First-principles data

paratellurite (tellurium(IV) oxide) / hybrid DFT (HSE06) / computed E_gap: 4.16 eV; vs measured: optical gap = 3.75 eV (α)
triclinic V3Pb2O9 in P1 / r2SCAN+U / enthalpy of formation: -2.18 eV/atom
Cu2Se in R-3m / r2SCAN+rVV10 / D_calc: 6.94 g/cm^3 / atomisation energy per atom: 3.75 eV/atom; vs measured: Cu2Se (phase not stated): density = 6.8 g/cm³, cohesive energy = 3.34 eV per atom (heats of formation)
cubic NiSiP in P213 / the learned potential PET-OMATPES, at its own relaxed structure and not DFT's / MLIP equilibrium volume V0: 13.88 A^3/atom / formation energy ΔEf predicted by a machine-learned interatomic potential (MLIP) for its own relaxed structure: -0.124 eV/atom / MLIP E_hull (MLIP-relaxed structure): 271 meV/atom
RbScO2 in P-3m1 / hybrid DFT (HSE06) / computed smallest direct gap: 5.24 eV / D_calc: 4.57 g/cm^3
trigonal Au3CsSe2 in P-3m1 / hybrid DFT (HSE06) / volume per atom: 34.4 A^3/atom; vs measured: volume = 29.64 Å³/atom (diffraction)
Ir2NbSb in Fm-3m / r2SCAN+rVV10 / D_calc: 14.74 g/cm^3 / formation energy ΔEcp relative to the most competing phases: 722 meV/atom / atomisation energy per atom: 6.08 eV/atom / electronic density of states at the Fermi level N(EF): 1.22 per eV per atom
Sr2NbMoO6 in I4/m / HSE06+D3 / net spin moment: 0.00 μB/atom